DFT results

r2SCAN+rVV10 predicts that Se₂S [C2, no. 5] has an average volume per atom of 26.1 Å^3/atom.

DFT-LDA gives C15 ZrMo₂ a density of states within about 0.2 eV of the Fermi energy of 0.534 states/eV per atom.

r2SCAN meta-GGA predicts that rock salt ScS [Fm3̄m, no. 225] (+1% biaxial strain in the (001) plane) has an average volume per atom of 18.1 Å^3/atom. In the lab, unstrained ScS (Fm-3m) shows a volume of 17.23 Å³/atom (diffraction).

DFT (PBEsol) gives CsLuMn₂O₆ [P6̄m2, no. 187] a density of states within about 0.2 eV of the Fermi energy of 0.208 states/eV per atom, a spin polarization around the Fermi energy of 29.16 % and a max. atomic spin moment m_s of 2.565 Bohr magnetons.

DFT-LDA gives In₄SiGe₃O₁₄ [R3̄m, no. 166] (-3% uniaxial strain along [1-100]) (remark: doubtful) a hole effective mass (harmonic mean over directions) of 2.197 m_e.

PBE+D3(BJ) gives wurtzite ZnO [P63mc] (remark: doubtful) a K_0 of 137 GPa. In experiments on it, the bulk modulus is 139 GPa (wurtzite, low-temperature limit).

PET-OMat-S (machine-learned potential) gives zinc blende ZnS a v_L (polycrystal) of 5.341 km/s, a polycrystalline shear wave velocity of 2.896 km/s and an elastic Debye temperature θ_D of 353.2 K. Experiment gives it a longitudinal speed of sound of 5.38 km/s (sphalerite), a transverse speed of sound of 2.776 km/s (295 K, Voigt-Reuss-Hill average of measured elastic constants) and a Debye temperature of 315 K (zincblende).

HSE06@PBE predicts that NaZnP [P4/nmm, no. 129] (+3% uniaxial strain along [001]) has a computed E_gap of 1.78 eV.

DFT (PBEsol) predicts that Co₃S₄ [Fd3̄m, no. 227] (+1.5% uniaxial strain along [001]) has a density of states within about 0.4 eV of the Fermi energy of 0.603 states/eV per atom, an elastic strain energy of 1.394 meV atom⁻¹ and a uniaxial tensile stress (negative in compression) of 2.415 GPa.

PBE+D3 gives ZnSnN₂ [R3m, no. 160] (at 10 GPa) an average volume per atom of 13.1 Å^3/atom.

r2SCAN+rVV10 predicts that Pb₂Si₂CGe₃ [Pm, no. 6] has a density of states within about 0.2 eV of the Fermi energy of 0.103 states/eV per atom.

SCAN predicts that Y₂SiWO₈ [I4̄, no. 82] has a m_e* of 2.16 m_e.

r2SCAN meta-GGA gives GeSi₄C₄Sn [P3m1, no. 156] a unit-cell edge length a of 3.307 Å, a c lattice constant of 13.94 Å, a calculated density of 4.424 g cm⁻³ and an average nearest-neighbour interatomic distance of 1.938 Å.

DFT (PBE) predicts that KRuHf2O6 [C2/m] has a density of states within about 0.2 eV of the Fermi energy of 0.398 states/eV per atom, a spin polarization around the Fermi energy of -99.42 % and a max. atomic spin moment m_s of 0.592 Bohr magnetons.

r2SCAN meta-GGA predicts that Y₂Pd₂Pb [P4/mbm, no. 127] (+0.5% uniaxial strain along [001]) has a unit-cell edge length a of 7.773 Å, a c lattice constant of 3.732 Å, a calculated density of 8.805 g cm⁻³, an average nearest-neighbour interatomic distance of 2.871 Å, a min. Pd–1NN distance of 2.745 Å and a maximum first-shell Pd–neighbour separation r_max of 3.073 Å. In experiments on unstrained Y2Pd2Pb (P4/mbm), a = 7.726, c = 3.678 Å (diffraction).

DFT (PBEsol) predicts that KCuCrN₂ [P4̄m2, no. 115] (on the lattice of KCuWN2) has a net spin moment of 0.40 μB per atom.

DFT (PBEsol) predicts that InAl₃O₆ [R3, no. 146] (+1.5% biaxial strain in the (11-20) plane) has a computed smallest valence-to-conduction band gap at the same k-point of 3.560 eV.

DFT (PBE) gives thortveitite-type Mg2As2O7 [C2/m] a computed E_gap of 3.22 eV.

GFN1-xTB (tight binding) gives α-Sn [Fd3̄m, no. 227] a hardness (Vickers, empirical estimate) of 2.585 GPa, a v_L (polycrystal) of 3.771 km/s, a polycrystalline shear wave velocity of 1.729 km/s and an elastic Debye temperature θ_D of 178.3 K. When it is measured, the Debye temperature is 210 K (gray). When Sn (I41/amd) is measured, the Vickers hardness is 5 kgf/mm² (typical value), the longitudinal speed of sound is 3220 m/s (from measured elastic properties) and the transverse speed of sound is 1.67 km/s (298 K).

DFT (PBEsol) gives HgZnTe₂ [P4̄m2, no. 115] (-0.75% uniaxial strain along [110]) a unit-cell edge length a of 4.431 Å, a c lattice constant of 6.327 Å, a calculated density of 6.968 g cm⁻³, an average nearest-neighbour interatomic distance of 2.685 Å, a min. Zn–1NN distance of 2.646 Å and a maximum first-shell Zn–neighbour separation r_max of 2.646 Å.

r2SCAN meta-GGA gives TiSi2O6 [C222] (-1.5% biaxial strain in the (001) plane) an average volume per atom of 15.4 Å^3/atom.

DFT (PBEsol) predicts that Ga₂AlP₂As [P3m1, no. 156] has a m_e* of 0.10 m_e.

DFT (PBE) gives RuNiGe₂ [P4/mmm, no. 123] an average volume per atom of 13.5 Å^3/atom.

PBE+U gives BaSrCoNiO5 [Pmmm] (at 4 GPa) (remark: doubtful: the run may have ended in a false, metastable or unconverged electronic or spin state) a density of states within about 0.2 eV of the Fermi energy of 0.435 states/eV per atom, a spin polarization around the Fermi energy of -83.88 % and a max. atomic spin moment m_s of 3.151 Bohr magnetons.